Calculated properties

Q: What does r2SCAN give for orthorhombic chromium(II) orthosilicate (Cr2SiO4) (Fddd, no. 70)?
A: The phonon mean-free-path at a normalised accumulated thermal conductivity of 0.5 at 300 K (Peierls–Boltzmann equation, r²SCAN) is 59.3 nm and the relative weight of four-phonon processes in the scattering of heat-conducting phonons at 300 K (r2SCAN Boltzmann transport) is 9.6 %.

Q: What does perturbation theory (r2SCAN) give for Cu2InGaS4 (I-4)?
A: The electronic relative permittivity ε_el provided to AMSET is 7.9.

Task: estimate the PBEsol, with the gap widened to HSE06's result for Li2Si2O5 (Ccc2).
Answer: high-frequency dielectric constant with the band gap corrected to the HSE06 value 2.3 and static dielectric constant ε_0 with a scissor correction to the HSE06 gap 5.0

Task: estimate the r2SCAN result for the (110) surface of Cr2B (I4/mcm) (no spin).
Answer: surface formation energy 4.1 J/m^2

Task: estimate the r2SCAN result for a (10-14)-oriented surface of rhombohedral Sc5OsZn4 (R-3m, no. 166).
Answer: surface formation energy 1.5 J/m^2

Q: What does r2SCAN give for a (1 1 0)-oriented surface of tetragonal Nb4Fe4Si7 (I4/mmm, no. 139)?
A: The surface formation energy is 2.3 J/m^2.

Q: What does r2SCAN give for Co2Si3 (P63/mmc)?
A: The degree of current spin polarization (negative when minority-spin dominated) is 0.00 %, the minimum plasma frequency over all directions is 3.60 eV, the largest principal plasma frequency is 5.84 eV, the product of bulk resistivity and electron mean free path is 11.0 10⁻¹⁶ Ω m², the ρλ along the best axis is 8.7 10⁻¹⁶ Ω m² and the ρ_0λ along the worst transport axis is 23.1 10⁻¹⁶ Ω m².

Task: estimate the Boltzmann equation in r2SCAN result for trigonal CoPd2F9 (P-3, no. 147) (temperature: 300).
Answer: average relative linewidth ⟨Γ/ω⟩ at 300 K from the r2SCAN phonon Boltzmann equation 2.40 %

Q: What does r2SCAN+rVV10 give for MgCd3S4 (Pmn21)?
A: The formation enthalpy is -1.0 eV/atom.

Q: What does r2SCAN give for the (211) surface of tetragonal Mn2B (I4/mcm)?
A: The work function φ is 4.7 eV.

Task: estimate the r2SCAN result for hexagonal CaCu2Al3 (P6/mmm, no. 191).
Answer: V/N 17 Å³/atom

Task: estimate the r2SCAN result for a (10-12)-oriented surface of trigonal LiGeSbTe3 (P3m1, no. 156).
Answer: surface formation energy 0.2 J/m^2

Task: estimate the HSE06 result for tetragonal lanthanum silver oxysulfide (LaAgOS) (P4/nmm, no. 129).
Answer: calculated band gap 2.4 eV

Task: estimate the r2SCAN+rVV10 result for orthorhombic Li3Ag2 (Cmcm, no. 63).
Answer: D_calc 4.92 g cm⁻³, energy above the convex hull of competing phases 6 meV per atom, cohesive energy 2.36 eV/atom and total density of states (TDOS) at E_F 0.31 per eV per atom

Q: What does Boltzmann equation in r2SCAN+U, with Cl's mass set to 137.3 give for tondiite Cu3Mg(OH)6Cl2 (temperature: 300, grain: 50, mass of: Cl, mass: 137.3) (remark: without scattering by spins)?
A: The κ_lat,b(300 K) from r²SCAN+U BTE calculations with the mass of one atomic species changed is 3.66 W/m-K, the r²SCAN+U Boltzmann transport lattice thermal conductivity κ_lat along c at 300 K with one element assigned a different mass is 5.49 W/m-K and the κ_l,avg (grain size 50 nm, T = 300 K, BTE/r2SCAN+U, mass of one species changed) is 2.85 W/m-K.

Task: estimate the Eliashberg theory (on r2SCAN's linear response, with PBEsol's spin-orbit correction) result for rhombohedral TlPb (R-3m, no. 166).
Answer: r2SCAN electronic specific heat coefficient γ, including any spin-orbit correction 5.20 mJ/(mol K²), anisotropic Eliashberg T_c (r2SCAN, with any spin-orbit correction) 5.4 K, electron-phonon coupling strength from r²SCAN with any correction for spin-orbit interaction 1.57, r2SCAN superconducting transition temperature from isotropic Eliashberg theory including any spin-orbit correction 5.2 K, relative width of the superconducting gap distribution on the Fermi surface in r2SCAN, with any spin-orbit coupling correction 34 % and r2SCAN London penetration depth λ_L in the clean limit, including any SOC correction 47 nm

Task: estimate the r2SCAN+U result for monoclinic SrNi2(PO4)2·2H2O (C2/m, no. 12).
Answer: V/N 10 Å³/atom
Experiment gives SrNi2(PO4)2·2H2O (C2/m) a volume of 9.52 Å³/atom (296 K, diffraction).

Q: What does HSE06 give for chalcopyrite AgAlS2 (I-42d)?
A: The frequency of the highest optical mode at Γ calculated with the HSE06 hybrid functional, neglecting LO–TO splitting is 439 cm^-1, the HSE06 Raman efficiency of the most intense line between 150 and 450 cm⁻¹ is 348.6 10⁻⁹ per cm and steradian, the sum of HSE06 scattering efficiencies of all Raman peaks from 150 to 450 cm⁻¹ excluding longitudinal optical phonons is 493.4 10⁻⁹ per cm and steradian, the integrated intensity of the strongest Raman peak between 150 and 450 cm⁻¹ relative to the whole spectrum (HSE06) is 49 % and the wavenumber of the most intense Raman band in the 150–450 cm⁻¹ region at the HSE06 level is 289 cm^-1.

Task: estimate the r2SCAN result for Pt3Si (Pnma).
Answer: resistivity ρ at 300 K 36 μΩ·cm

Task: estimate the r2SCAN, from the optical spectrum result for orthorhombic BaNi2Si2 (Cmcm, no. 63).
Answer: Drude plasma frequency 3.21 eV

Task: estimate the PBEsol result for monoclinic Sc2NiAs (P2_1/m, no. 11).
Answer: formation enthalpy -0.9 eV/atom

Q: What does TASK give for orthorhombic InGaN2 (Pmc2_1, no. 26)?
A: The calculated difference between the minimum direct gap and the fundamental gap with the TASK functional is 0.00 eV.

Task: estimate the r2SCAN+rVV10 result for a (2 2 -1)-oriented surface of monoclinic LiInGe2O6 (C2/c, no. 15).
Answer: surface formation energy 1.1 J/m^2

Q: What does r2SCAN give for hexagonal Pd7B3 (P6_3mc, no. 186)?
A: The rigidity modulus is 56 GPa and the Young's modulus is 153 GPa.

Q: What does r2SCAN give for LaSb3O9 (Cmcm)?
A: The formation enthalpy is -2.0 eV/atom.

Q: What does Boltzmann equation in r2SCAN give for trigonal GeSiO4 (P3_121, no. 152) (temperature: 300)?
A: The mean κ_lat at T = 300 K obtained by solving the phonon Boltzmann equation with r2SCAN force constants is 6.34 W/m-K, the smallest eigenvalue of the κ_L tensor at 300 K (r2SCAN-BTE) is 4.77 W/m-K, the ratio of maximum to minimum directional lattice thermal conductivity at 300 K from the Boltzmann transport equation with the r2SCAN functional is 1.99, the average relative linewidth ⟨Γ/ω⟩ at 300 K from the r2SCAN phonon Boltzmann equation is 1.56 % and the relative coherence contribution to the lattice thermal conductivity at 300 K (BTE, r2SCAN) is 5.82 %.

Q: What does HSE06 give for K2CuF4 (Cmce)?
A: The frequency of the highest optical mode at Γ calculated with the HSE06 hybrid functional, neglecting LO–TO splitting is 506 cm^-1, the IR intensity of the strongest mode (HSE06) is 269 km/mol per formula unit, the summed intensity of all IR-active modes per unit volume with the HSE06 hybrid functional is 10.65 km/mol per Å³, the fraction of the total IR intensity in the strongest line (HSE06) is 23 % and the frequency ω of the mode with the highest IR intensity at the HSE06 level is 411 cm^-1.

Q: What does r2SCAN+U, at 300 K with vibrations give for NiWO4 (P2/c)?
A: The V(300 K) from r2SCAN+U including phonons is 10.83 Å³/atom.
Measurements on it find a volume of 10.65 Å³/atom (diffraction).

Task: estimate the Boltzmann equation in r2SCAN+rVV10 result for tetragonal Cu2MgSiTe4 (I-42m, no. 121).
Answer: relative coherence contribution to the lattice thermal conductivity at 300 K (BTE, r2SCAN) 1.12 %, ratio of maximum to minimum directional lattice thermal conductivity at 300 K from the Boltzmann transport equation with the r2SCAN functional 1.26, lattice thermal conductivity along the least conductive direction at 300 K (dispersion-corrected r2SCAN) 5.19 W/m-K, average relative linewidth ⟨Γ/ω⟩ at 300 K from the r2SCAN phonon Boltzmann equation 1.26 % and mean κ_lat at T = 300 K obtained by solving the phonon Boltzmann equation with r2SCAN force constants 6.08 W/m-K

Q: What does r2SCAN give for the (11-20) surface of Ga3SiCN3 (P3m1)?
A: The surface formation energy is 2.1 J/m^2.

Task: estimate the r2SCAN result for MnB4 (Pnnm).
Answer: maximum local moment m_max 0.74 μB, magnetisation μ_0M 0.00 T, abs((N_↑ − N_↓)/(N_↑ + N_↓)) at E_F 0.00 % and ferromagnetic stabilization energy relative to the lowest competing magnetic order -15 meV per magnetic atom

Q: What does r2SCAN+D4 give for trigonal Bi2SbTe3 (P-3m1, no. 164) (remark: without scattering by electrons; metallic, and in good metals electrons carry most of the heat; the lattice part leaves out scattering by electrons, so may be too high)?
A: The κ_L along a at 300 K (BTE, r2SCAN) is 2.13 W/m-K, the lattice thermal cond. κ_latt ∥ b (T = 300 K, r2SCAN, Boltzmann eq.) is 2.13 W/m-K, the c-axis phonon thermal conductivity κ_ph at T = 300 K (Boltzmann transport equation, r²SCAN meta-GGA) is 0.36 W/m-K, the Tr(κ_L)/3 of the isotopically pure material at 300 K (BTE, r2SCAN functional) is 1.55 W/m-K and the maximum directional lattice thermal conductivity at 300 K from the Boltzmann transport equation with r2SCAN is 2.13 W/m-K.